formula & symmetry & case & functional & remark & V/N [Å³ per atom] & experiment \\
\hline
orthorhombic La$_2$Se$_2$HI & #25 & - & PET-OMat-S (machine-learned potential) & - & 28.9 & - \\
TiSn & P-3m1 & - & DFT-PBE & - & 24.4 & - \\
hexagonal EuMn$_6$Sn$_6$ & #191 & - & PBE+U & - & 18.2 & - \\
tetragonal hafnium orthosilicate (HfSiO$_4$) & #119 & - & DFT-PBEsol & - & 11.2 & HfSiO4 (I41/amd): volume 10.73 Å³/atom (diffraction) \\
tetragonal KScNb$_2$O$_6$ & #123 & - & MACE-MPA-0 (machine-learned potential) & - & 13.0 & - \\
cubic PtMn$_3$ & #221 & - & DFT-PBE & not the ground state & 12.1 & - \\
fcc elemental tin & - & - & DFT (LDA) & - & 25.8 & Sn (I41/amd): volume 27.05 Å³/atom (diffraction) \\
cubic potassium fluorohafnate (K$_2$HfF$_6$) & #225 & - & PET-OMat-S (machine-learned potential) & - & 18.6 & - \\
monoclinic ordered CoNiGe$_{0.5}$Si$_{1.5}$ & #6 & - & DFT-PBEsol & - & 11.9 & - \\
hexagonal ordered Sn$_{0.5}$Si$_{0.5}$C & #186 & -1.6% biaxial strain parallel to (0001) & PBE+D3(BJ) & - & 12.9 & - \\
rhombohedral RuCo$_2$Ni$_2$Si$_{10}$ & #160 & - & PET-OMat-S (machine-learned potential) & - & 13.4 & - \\
Ti3Cu2Al & Pmmn & - & EAM (force field) & doubtful: it relaxed to a cell whose proportions differ from the given one's by over 8% & 15.6 & - \\
hcp rhenium & - & - & SevenNet-l3i5 (machine-learned potential) & - & 15.1 & volume 14.71 Å³/atom (diffraction) \\
tetragonal TiNbCN & #123 & - & PET-MAD-S 1.6 (machine-learned potential) & - & 10.5 & - \\
tetragonal Pb$_2$NbSnO$_6$ & #123 & - & DFT-PBE & - & 14.0 & - \\
tetragonal GaHF$_2$ & #123 & - & MS2 & - & 12.7 & - \\
ZB gallium(III) arsenide & - & -2% biaxial strain parallel to (001) & DFT-r2SCAN & - & 22.2 & unstrained GaAs (F-43m): volume 22.59 Å³/atom (diffraction) \\
monoclinic ordered Sc$_{0.75}$In$_{0.25}$N & #12 & -0.8% biaxial strain parallel to (100) & DFT-PBE & - & 11.8 & - \\
Hg5STe4 & R3m & - & Stillinger-Weber (force field) & - & 31.7 & - \\
hexagonal SrFCl & #194 & - & revPBE & - & 22.5 & SrFCl (P4/nmm): volume 19.74 Å³/atom (diffraction) \\
tetragonal ordered Hf$_{0.5}$Zr$_{0.5}$Se$_2$ & #119 & - & DFT-PBEsol & - & 25.3 & - \\
orthorhombic FePtPdNi & #47 & +1.5% biaxial strain parallel to (010) & PET-OMat-S (machine-learned potential) & - & 13.8 & - \\
tetragonal copper(II) oxide (CuO) & #131 & uniaxial strain ∥ [001]: +1.2% & DFT-PBE & - & 11.3 & unstrained CuO (C2/c): volume 9.85 Å³/atom (diffraction) \\
2H-CuInO2 & P63/mmc & - & SevenNet-0 (machine-learned potential) & - & 14.2 & CuInO2 (R-3m): volume 13.60 Å³/atom (diffraction) \\